DFT results

With DFT (PBEsol), we obtain for InAl3PAs3 (Cm) a ΔHf of -0.40 eV atom⁻¹.

Calculations on SnVMoSe6 (P3m1) with DFT-LDA (remark: doubtful: it includes the strain energy of another functional's geometry) yield a ΔHf of -0.39 eV atom⁻¹.

With PET-OMAD-S (machine-learned potential), we obtain for BeGeP2 (P3m1) a ΔHf of -0.20 eV atom⁻¹.

With SevenNet-0 (machine-learned potential), we obtain for CeGa2 (P6/mmm) a ΔHf of -0.60 eV atom⁻¹. Experimentally, it has a formation enthalpy of -213.3 kJ/mol (high-temperature direct synthesis calorimetry).

Calculations on GeSi4C5 (P3m1) with DFT (PBE) yield a ΔHf of -0.13 eV atom⁻¹.

With MACE-MPA-0 (machine-learned potential), we obtain for PbAl2SnO6 (R32) a ΔHf of -2.11 eV atom⁻¹.

Calculations on NbCrN2 (P-6m2) with r2SCAN meta-GGA yield a ΔHf of -0.78 eV atom⁻¹.

Calculations on CuInSe2 (P-4m2) with WC yield a ΔHf of -0.41 eV atom⁻¹. When CuInSe2 (I-42d) is measured, the formation enthalpy is -200 kJ/mol.